| compound | space group | case | method | remark | result | experiment |
|---|---|---|---|---|---|---|
| Fe3Ni2 | - | (001) slab, about 13 Å thick ({100} on the underlying tetragonal axes), with Pt for the outermost Ni | LDA | - | average DOS within approximately ±0.2 eV of the Fermi level 1.161 states/eV per atom; spin polarisation near the Fermi level -15.33 %; maximum local spin moment 2.530 Bohr magnetons | - |
| tetragonal AgCu2Cl3(100) surface | #119 | 3.8 Å film | PBEsol | - | calculated band gap 1.2 eV | - |
| tetragonal La2Co2O3Se2 | #139 | - | HSEsol | not the ground state | maximum local spin moment 2.473 Bohr magnetons | ordered moment = 3.53 μB (for Co, neutron powder diffraction) |
| PtNiGeSi | - | (110) film, about 7 Å thick ({110} on the underlying tetragonal axes), with Ti for the outermost Ge | PBE | - | vacuum work function 4.3 eV | - |
| orthorhombic Hf2SiGeO8 | #71 | - | RPBE | - | calculated band gap 1.6 eV | - |
| hexagonal Mn3Sn(0001) surface | #194 | 6.4 Å film | RPBE | - | average DOS within approximately ±0.2 eV of the Fermi level 1.171 states/eV per atom; spin polarisation near the Fermi level -8.48 %; maximum local spin moment 2.691 Bohr magnetons | - |
| rhombohedral GaAlSbBi | #160 | - | PBE | - | B0 41 GPa | - |
| Sb2Se3 | - | two-dimensional crystal | PBE | - | conduction band minimum below the vacuum level 4.8 eV | - |
| hexagonal ordered Be5Hf0.5Zr0.5 | #191 | neutral Be vacancy (site 3 of 3), 36-atom cell, from the pure elements | PBEsol | doubtful: it includes the strain energy of another functional's geometry | defect formation energy 2.6 eV | - |
| In2AlN3 | Imm2 | (010) surface, 20.3 Å film | HSE06@PBE | - | valence band maximum below the vacuum level 5.9 eV | - |
| monoclinic YScCl2 | #10 | - | PBE+D3(BJ) | - | mean layer spacing 9.096 Å | - |
| rhombohedral YTaC2(11-20) surface | #166 | 9.7 Å film | RPBE | - | average DOS within approximately ±0.2 eV of the Fermi level 0.253 states/eV per atom | - |
| orthorhombic In2AlSb2As | #44 | - | MACE-MPA-0 (machine-learned potential) | - | volume per atom 31 Å3/atom | - |
| rhombohedral CsPt2Se3 | #166 | - | PBEsol | - | a-axis lattice constant 7.431 Å; c-axis length 20.96 Å; D_calc 7.555 g/cm³; average nearest-neighbor distance 2.630 Å; Cs–neighbour distance averaged over the 19 closest atoms 4.063 Å | - |
| SnSeS | Imma | (110) surface, 10.6 Å film | r2SCAN | - | surface formation energy 0.3 J m⁻² | - |
| hexagonal La3Y | #194 | substitutional Sr impurity at the Y site, 1 in 6 | SevenNet-0 (machine-learned potential) | - | substitution energy E_sub 0.5 eV | - |